compound  space group  case  method  remark  result  experiment
zinc-blende HgS(110) surface  -  10.4 Å film  HSE06  -  computed lowest direct bandgap 1.338 eV  HgS (F-43m): optical gap 0.54 eV (film, absorption edge from transmission and reflection)
TiGeSi  Imm2  (010) surface, 8.7 Å film  PBE  -  vacuum work function 4.23 eV  -
Cu3Sn  P63/mmc  -  PBE  -  DOS within ~0.4 eV of EF 0.268 states/eV per atom  -
SiPb(11-20) surface  #186  8.8 Å film  LDA  -  ionization potential 4.77 eV  -
Al5PAs4  R3m  -  PBEsol  -  a-axis length 3.990 angstrom; c-axis lattice parameter 48.86 angstrom  -
Ta2HfGe2Si4  #21  -  PBEsol  without LO-TO splitting  highest optical phonon frequency at Γ 396 cm⁻¹  -
bcc Fe(001) surface  #229  7.0 Å film  PBEsol  -  vacuum work function 3.99 eV  work function 4.67 eV ((001) face)
ordered Zr0.5Ti0.5Si(010) surface  #11  3.7 Å film  PBE  -  vacuum work function 4.02 eV  -
Pd3Rb2Se4  #70  -  PET-OMAD-S (machine-learned potential)  -  V/N 26.4 A^3/atom  -
ordered InSe0.75S0.25  #12  freestanding sheet, 2 layers  PBE+D3(BJ)  -  cleavage energy Ecl 0.31 J m⁻²  -
ordered In0.5Ga0.25Al0.25Sb0.5As0.5  #8  -  PBE  -  computed VBM–CBM gap 0.00 eV  -
In3Ta  #123  -  PET-OMAD-S (machine-learned potential)  doubtful: the cell and its end members may not have kept one structure  ΔE_mix vs. Im-3m Ta and Im-3m In 272.0 meV per atom  -
TiSi(100) surface  #65  9.1 Å film  PBEsol  -  surface energy γ 1.77 J m⁻²  -
Ir2RuWO8  #47  -  PBE  -  DOS within ~0.4 eV of EF 0.475 states/eV per atom  -
In3Cd(0001) surface  #194  10.8 Å film  PBEsol  -  surface energy γ 0.41 J m⁻²  -
TiMoSe2Te2  P3m1  neutral Te vacancy (next to 3 Ti), 24-atom cell  r2SCAN+D3(BJ)  -  DOS within ~0.4 eV of EF 0.206 states/eV per atom  -
ice VIII (H2O)  #141  N dopant on an O site, 25% N  PBE+D3  -  total magnetic moment per cell 1 μ_B; largest on-site spin moment 0.315 μ_B  -
3R-MoSe2  -  freestanding sheet, 1 layer  optB88-vdW  -  formation enthalpy -0.57 eV atom⁻¹  -
WSTe  -  Sb dopant on a Te site in a sheet, 14.3% Sb  PBE  doubtful  vacuum work function 5.49 eV  -
Al3Cu2Ag  #10  neutral Ag vacancy, 36-atom cell  PBEsol  -  DOS within ~0.4 eV of EF 0.327 states/eV per atom  -
WTiV2O8  Pm  -  PET-OMat-S (machine-learned potential)  -  G_VRH 73.21 GPa; VRH Young's modulus 195.0 GPa  -
FeMnPBr  #25  freestanding sheet, 3 layers  LDA  doubtful  vacuum work function 5.30 eV  -
MoTiN(100) surface  #119  4.2 Å film  PBE  -  DOS within ~0.2 eV of EF 0.698 states/eV per atom  -
IrCoHfSi2(110) surface  #67  9.5 Å film  PBEsol  -  surface energy γ 2.27 J m⁻²  -
rock-salt BaS(110) surface  #225  9.1 Å film  PBE0@PBE  -  electron affinity (EA) 1.11 eV  BaS (cubic, Fm-3m): electron affinity 0.84 eV (800 K)
hexagonal MoP(11-20) surface  -  8.0 Å film  PBEsol  -  mean nearest-neighbor separation 2.397 angstrom; film thickness (nucleus to nucleus) 6.631 angstrom; closest atom–atom distance 2.366 angstrom  -
FeCo2  P-6m2  (11-20) surface, 7.3 Å film  PBEsol  -  vacuum work function 4.32 eV  -
AlGaNP(010) surface  #8  5.2 Å film  HSE06@PBE  -  ionization potential 5.62 eV  -
Al5GaAs2P4  #8  Te dopant on a P site (site 2 of 4), 1 in 12  revPBE  -  DOS within ~0.4 eV of EF 0.202 states/eV per atom  -
ordered Hf0.25Zr0.25Ti0.5O2  #82  -  PBEsol  -  V/N 10.5 A^3/atom  -
CaH2O2  -  freestanding sheet  PBE  -  a-axis length 3.630 angstrom; thickness excluding van der Waals radii 4.217 angstrom  -
Cd3SSe2  #8  neutral Cd vacancy (site 4 of 6), 36-atom cell, from the pure elements  vdW-DF  doubtful: it includes the strain energy of another functional's geometry  formation enthalpy 2.74 eV  -